Simulation summary

Q: What does GGA-PBE give for rutile GeO2 (P42/mnm) (+2.25% biaxial strain in the (001) plane) (remark: without LO-TO splitting)?
A: The ω_max(Γ) is 751 cm⁻¹.
Experiment gives unstrained GeO2 (rutile-type, P42/mnm) a highest zone-centre phonon of 873 cm⁻¹ (300 K, micro-Raman spectroscopy).

Q: What does PBE+D3(BJ) give for GaBNP (P-6m2, no. 187) (-1% biaxial strain in the (0001) plane) (remark: without LO-TO splitting)?
A: The ω_max(Γ) is 1002 cm⁻¹.

Q: What does GGA-PBE give for ordered Mg0.25Zn0.75O (Pmm2, no. 25) (remark: without LO-TO splitting)?
A: The ω_max(Γ) is 533 cm⁻¹.

Task: estimate the GGA-PBEsol result for zinc-blende CdS (F-43m) (at 4 GPa) (remark: without LO-TO splitting).
Answer: ω_max(Γ) 258 cm⁻¹
When CdS (F-43m) is measured, the highest zone-centre phonon is 246 cm⁻¹ (film, 4.1 nm, 100 K, in situ resonant Raman).

Q: What does SevenNet-l3i5 (machine-learned potential) give for NbZrN2 (P-6m2, no. 187) (+3% biaxial strain in the (0001) plane) (remark: without LO-TO splitting)?
A: The ω_max(Γ) is 649 cm⁻¹.

Q: What does GGA-PBEsol give for NiPdSi2 (P4mm, no. 99) (at 4.5 GPa) (remark: without LO-TO splitting)?
A: The ω_max(Γ) is 405 cm⁻¹.

Task: estimate the GFN1-xTB (tight binding) result for Mo3TaS8 (Pmm2, no. 25) (remark: doubtful: it relaxed to a cell whose proportions differ from the given one's by over 8%; without LO-TO splitting).
Answer: ω_max(Γ) 408 cm⁻¹

Q: What does WC give for ordered InCl0.5Br0.5 (P4/mmm, no. 123) (remark: without LO-TO splitting)?
A: The ω_max(Γ) is 140 cm⁻¹.

Q: What does rigid-ion Morse (force field) give for Sn2ZnMgO6 (R3, no. 146) (remark: without LO-TO splitting)?
A: The ω_max(Γ) is 753 cm⁻¹.

Task: estimate the SevenNet-l3i5 (machine-learned potential) result for Al4Ni2Ta3 (C222, no. 21) (remark: without LO-TO splitting).
Answer: ω_max(Γ) 327 cm⁻¹

Q: What does GFN1-xTB (tight binding) give for ordered Ge0.125Si0.875 (Amm2, no. 38) (+1% uniaxial strain along [001]) (remark: without LO-TO splitting)?
A: The ω_max(Γ) is 440 cm⁻¹.

Q: What does MACE-MPA-0 (machine-learned potential) give for Zn2SnMg2O5 (R3m, no. 160) (remark: without LO-TO splitting)?
A: The ω_max(Γ) is 560 cm⁻¹.

Q: What does r²SCAN give for Ga4NP3 (P-4m2) (+2.25% shear strain between [100] and [001]) (remark: without LO-TO splitting)?
A: The ω_max(Γ) is 483 cm⁻¹.

Q: What does MACE-MPA-0 (machine-learned potential) give for HfZrPb2O6 (I4mm, no. 107) (remark: without LO-TO splitting)?
A: The ω_max(Γ) is 767 cm⁻¹.

Q: What does GFN1-xTB (tight binding) give for SnSi2Ge3 (Cc) (remark: without LO-TO splitting)?
A: The ω_max(Γ) is 350 cm⁻¹.

Q: What does PBE+D3(BJ) give for As (Cmce, no. 64) (at 0.5 GPa) (remark: without LO-TO splitting)?
A: The ω_max(Γ) is 252 cm⁻¹.
In experiments on As (orthorhombic, black phosphorus type, Cmce) at ambient pressure, the highest zone-centre phonon is 258 cm⁻¹ (Raman spectroscopy).

Task: estimate the LDA result for HfSSe (P-3m1, no. 164) (at 2 GPa) (remark: without LO-TO splitting).
Answer: ω_max(Γ) 331 cm⁻¹

Task: estimate the SevenNet-0 (machine-learned potential) result for GaScMgC2 (P-4m2, no. 115) (remark: without LO-TO splitting).
Answer: ω_max(Γ) 516 cm⁻¹

Q: What does PET-OMat-S (machine-learned potential) give for InNiZr2Cd (Cmmm, no. 65) (remark: without LO-TO splitting)?
A: The ω_max(Γ) is 256 cm⁻¹.

Q: What does GGA-PBE give for MoNi (P4/mmm, no. 123) (remark: without LO-TO splitting)?
A: The ω_max(Γ) is 234 cm⁻¹.

Task: estimate the SevenNet-l3i5 (machine-learned potential) result for NbBiSr2O6 (P4/mmm, no. 123) (remark: without LO-TO splitting).
Answer: ω_max(Γ) 677 cm⁻¹

Q: What does CHGNet 0.3.0+D3(BJ) (machine-learned potential) give for Ta2O5 (P2_1/m, no. 11) (on the lattice of V2O5) (remark: doubtful: it relaxed to a cell whose proportions differ from the given one's by over 8%; without LO-TO splitting)?
A: The ω_max(Γ) is 957 cm⁻¹.

Q: What does GGA-PBEsol give for ordered In0.5Ga0.5N (P3m1, no. 156) (remark: without LO-TO splitting)?
A: The ω_max(Γ) is 646 cm⁻¹.

Q: What does LDA give for Mo2S2SeTe (P3m1) (-0.5% biaxial strain in the (0001) plane) (remark: without LO-TO splitting)?
A: The ω_max(Γ) is 441 cm⁻¹.

Task: estimate the CHGNet 0.3.0 (machine-learned potential) result for CuO (P4_2/mmc, no. 131) (remark: without LO-TO splitting).
Answer: ω_max(Γ) 409 cm⁻¹
In experiments on CuO (monoclinic (tenorite), C2/c), the highest zone-centre phonon is 625 cm⁻¹ (powder, 300 K, Raman spectroscopy).

Q: What does GGA-PBEsol give for ScInAl2N4 (I-4) (-2.4% uniaxial strain along [001]) (remark: without LO-TO splitting)?
A: The ω_max(Γ) is 672 cm⁻¹.

Q: What does rVV10 give for HgPbSe2 (P3m1, no. 156) (remark: without LO-TO splitting)?
A: The ω_max(Γ) is 161 cm⁻¹.

Q: What does SevenNet-0 (machine-learned potential) give for willemite-II Si3N4 (I-43d) (at 12 GPa) (remark: without LO-TO splitting)?
A: The ω_max(Γ) is 972 cm⁻¹.
When Si3N4 (beta, P63/m) at ambient pressure is measured, the highest zone-centre phonon is 1045 cm⁻¹ (ceramic, 300 K, micro-Raman).

Q: What does PET-OMat-S (machine-learned potential) give for ZnMnV (Ama2, no. 40) (remark: without LO-TO splitting)?
A: The ω_max(Γ) is 343 cm⁻¹.

Task: estimate the r2SCAN+rVV10 result for Sn2GeSi (P-4m2) (remark: without LO-TO splitting).
Answer: ω_max(Γ) 346 cm⁻¹

Task: estimate the GGA-PBE result for PbHfBa2O6 (P4/mmm, no. 123) (+3% biaxial strain in the (001) plane, other dimensions held) (remark: without LO-TO splitting).
Answer: ω_max(Γ) 615 cm⁻¹

Q: What does PET-OMat-S (machine-learned potential) give for Cd2SSe (P-4m2) (+1.5% biaxial strain in the (001) plane) (remark: without LO-TO splitting)?
A: The ω_max(Γ) is 228 cm⁻¹.